tetragonal HgCu₂I₄ by r2SCAN -> atomic volume 33 Å³/atom [lab value: volume = 32.45 Å³/atom (diffraction)]
CdMgMoWO8 (P2) by PET-MAD-S 1.6 (machine-learned potential) -> atomic volume 12 Å³/atom
GeSSe (P2/m, No. 10) by PBE+D3(BJ) -> atomic volume 21 Å³/atom
Mn2FeGe (Ama2) by PBEsol -> atomic volume 11 Å³/atom
In2GaAlSb4 (Cm) by PET-OMAD-S (machine-learned potential) -> atomic volume 32 Å³/atom
ordered Hf₀.₅Zr₀.₅O₂ (P4̄m2, No. 115) by SevenNet-l3i5 (machine-learned potential) -> atomic volume 12 Å³/atom
ordered MnSi₀.₅Ge₀.₅ (P2₁, No. 4) by PBEsol -> atomic volume 12 Å³/atom
Lu₂O₃ (R3̄c, No. 167) by MACE-MPA-0+D3(BJ) (machine-learned potential) -> atomic volume 13 Å³/atom [lab value: Lu2O3 (I213): volume = 14.02 Å³/atom (diffraction)]